First-principles data

DFT-HSE06 gives InGa$_6$P$_5$As$_2$ (space group R3m) (under uniaxial strain of -1.5% in the [11$\bar{2}$0] direction) a volume of 21.6 Å³/atom. When LiN3 (C2/m) is measured, the highest zone-centre phonon is 2092 cm⁻¹ (infrared-active asymmetric azide stretch). DFT-PBEsol predicts that LiN$_3$ (space group I4/mcm) (remark: without LO-TO splitting) has a top optical phonon of 2125 cm-1. DFT-r2SCAN gives InPS$_3$ (space group Immm) an energy of formation of -0.35 eV/atom. ωB97X gives Li$_2$TeIBr$_5$ (space group Cm) (under uniaxial strain of -1% in the [100] direction) a theoretical band gap of 6.69 eV. MACE-MPA-0 (machine-learned potential) predicts that WNi$_3$ (space group I4/mmm) has a bulk modulus of 254 GPa. r²SCAN-L gives NaAgPtF6 (space group P312) an energy of formation of -1.75 eV/atom. DFT-r2SCAN gives ZrW$_2$AlC$_2$ (space group P6$_3$/mmc) a density of states within about 0.4 eV of the Fermi level of 0.433 states/eV per atom. DFT-PBEsol predicts that HfPt2 (space group I4/mmm) has a lowest optical phonon at the zone centre (negative if imaginary) of 89.97 cm⁻¹. HSE06+D3 gives TlHTe (space group P$\bar{1}$) a volume of 30.7 Å³/atom. DFT-HSE06 gives Al4AuCu (space group I422) (on the lattice of Mg4AuCu) a lowest optical phonon at the zone centre (negative if imaginary) of 56.90 cm⁻¹. DFT-HSE06 gives Pd$_2$CuIn (space group P4/mmm) a density of states within about 0.2 eV of the Fermi level of 0.215 states/eV per atom and a mean Fermi velocity of 7.686 10⁵ m/s. PET-OMAD-S (machine-learned potential) gives GaAlNAs (space group R3m) an energy of formation of -0.32 eV/atom. DFT-PBEsol predicts that KVI3 (space group P63/mmc) (remark: not the ground state; without LO-TO splitting) has a top optical phonon of 246 cm-1. MACE-MPA-0 (machine-learned potential) gives Mn$_3$Pb (space group Fm$\bar{3}$m) (remark: not the ground state) a volume of 15.5 Å³/atom. DFT (LDA) predicts that NbPt$_3$S$_8$ (space group P$\bar{3}$m1) (remark: doubtful: it relaxed to a cell whose proportions differ from the given one's by over 8%) has a bulk modulus of 59 GPa. GFN1-xTB (tight binding) gives GeSi10C (space group P3m1) (-0.75% biaxial strain in the (11-20) plane) an energy relative to the unstrained cell of 0.507 meV/atom and a mean in-plane stress, positive in tension of -0.953 GPa. DFT-r2SCAN gives chalcopyrite CuGaS$_2$ (space group I$\bar{4}$2d) (+0.75% biaxial strain parallel to (001)) a lowest optical phonon at the zone centre (negative if imaginary) of 82.86 cm⁻¹. DFT-r2SCAN predicts that Hf$_3$MoC$_2$Si$_2$ (space group P3m1) has a density of 10.05 g/cm³, a mean distance to the nearest neighbour of 2.349 Å, a lattice constant a of 3.245 Å, a lattice constant c of 12.89 Å and a mean distance from the Mo site to its 3 nearest neighbours of 2.181 Å. DFT-HSE06 gives ordered Ge$_{0.8}$Sn$_{0.2}$S$_{0.2}$Se$_{0.8}$ (space group R3m) (under uniaxial strain of +0.75% in the [1$\bar{1}$00] direction) a theoretical smallest direct gap of 0.649 eV, an energy relative to the unstrained cell of 0.248 meV/atom and a uniaxial stress, positive in tension of 0.439 GPa. BEEF-vdW predicts that NbAu (space group P4/mmm) has a volume of 17.9 Å³/atom. DFT-HSE06 gives ordered FrMnBr$_{0.5}$Cl$_{2.5}$ (space group Amm2) (under uniaxial strain of +1.6% in the [100] direction) (remark: not the ground state) a largest spin moment on one atom of 4.619 μB. DFT-r2SCAN gives Fe$_6$Co$_4$NiPd (space group C2/m) (remark: doubtful: it relaxed to a cell whose proportions differ from the given one's by over 8%) a net moment of 2.22 μB/atom. DFT-HSE06 predicts that ordered LiIn$_{0.5}$Ga$_{0.5}$S$_{1.5}$Se$_{0.5}$ (space group P1) has a theoretical band gap of 3.44 eV. DFT-HSE06 gives Ba$_3$Mg$_2$CdO$_6$ (space group C2) a density of 5.229 g/cm³, a mean distance to the nearest neighbour of 2.136 Å, a lattice constant a of 10.49 Å, a lattice constant b of 5.874 Å, a lattice constant c of 6.897 Å and a β of the conventional cell of 91.52 °.